DFT results

rev-vdW-DF2 run on WMoTe4 (Cm), sheet, 1 layer (remark: doubtful: it includes the strain energy of another functional's geometry) finished: formation energy = 0.0 eV per atom
GGA-PBE run on Hf2ZrSeS5, nanosheet (remark: doubtful: it includes the strain energy of another functional's geometry) finished: formation energy = -1.6 eV per atom
r²SCAN run on ordered Zn0.25Cd0.75O (P-43m) finished: formation energy = -1.3 eV per atom
MACE-MPA-0 (machine-learned potential) run on Hf6Te5SeS6, nanosheet finished: formation energy = -1.3 eV per atom
LDA run on In3NPAs (P3m1) (remark: doubtful: it includes the strain energy of another functional's geometry) finished: formation energy = 0.0 eV per atom
r2SCAN+rVV10 run on MoTe2 (P21/m) (remark: doubtful: it includes the strain energy of another functional's geometry) finished: formation energy = -0.3 eV per atom; vs observed: formation enthalpy -84 kJ/mol (powder, 298.15 K, quoted from O'Hare and Hope)
PET-OMat-S (machine-learned potential) run on Sn2Si2S2Te3Se3, nanosheet finished: formation energy = -0.2 eV per atom
SCAN run on In2Ga2MgCdO8 (Cm) (remark: doubtful: it includes the strain energy of another functional's geometry) finished: formation energy = -2.0 eV per atom
PET-MAD-S 1.6+D3(BJ) (machine-learned potential) run on ordered InSe0.5S0.5 (R3m), nanosheet, 1 ML finished: formation energy = -0.6 eV per atom
LDA run on Zr2Rh (I4/mcm) (remark: doubtful: it includes the strain energy of another functional's geometry) finished: formation energy = -0.6 eV per atom
r2SCAN+rVV10 run on TiSnS4 (C2/m) (remark: doubtful: it includes the strain energy of another functional's geometry) finished: formation energy = -1.0 eV per atom
GGA-PBEsol run on GeSn2N4 (P21/m) finished: formation energy = 0.1 eV per atom
PBE+D3(BJ) run on HfSnS2Se2 (P2/m), nanosheet, 1 ML finished: formation energy = -0.8 eV per atom
PBE+D3(BJ) run on ordered Sb2Se1.5Te1.5 (C2/m) finished: formation energy = -0.2 eV per atom
GGA-PBE run on Ag4Pb2HfSnSe8 (C2) finished: formation energy = -0.4 eV per atom
SevenNet-0 (machine-learned potential) run on YTaO4 (P21) finished: formation energy = -3.2 eV per atom; vs observed: YTaO4 (M' monoclinic, P2/c): formation enthalpy -2067 kJ/mol (powder, 298 K, oxide melt solution calorimetry with literature oxide enthalpies)
LDA run on BiSbTe3 (P2/m), nanosheet, 1 ML (remark: doubtful: it includes the strain energy of another functional's geometry) finished: formation energy = -0.1 eV per atom
SevenNet-l3i5 (machine-learned potential) run on WMoN (I41md) finished: formation energy = -0.2 eV per atom
GGA-PBE run on AgInS2 (silver indium disulfide) (Ama2) (remark: doubtful: it includes the strain energy of another functional's geometry) finished: formation energy = -0.4 eV per atom
PBE+D3(BJ) run on GeSi2N4 (P21/m) (remark: doubtful: it includes the strain energy of another functional's geometry) finished: formation energy = -0.8 eV per atom
PBE+D3(BJ) run on Hf2ZrSe3Te3 (Cm) finished: formation energy = -1.1 eV per atom
PBE+D3(BJ) run on HfCl4 (P2/c) finished: formation energy = -2.0 eV per atom; vs observed: formation enthalpy -236.66 kcal/mol (298 K, chlorination calorimetry)
r²SCAN run on Bi2O2Se (bismuth oxyselenide) (I4/mmm) (remark: doubtful: it includes the strain energy of another functional's geometry) finished: formation energy = -1.1 eV per atom; vs observed: formation enthalpy -438 kJ/mol (give or take 0.035, at 298 K, from decomposition pressures)
r²SCAN run on ordered Ge0.375Sn0.625 (Cm) (remark: doubtful: it includes the strain energy of another functional's geometry) finished: formation energy = 0.0 eV per atom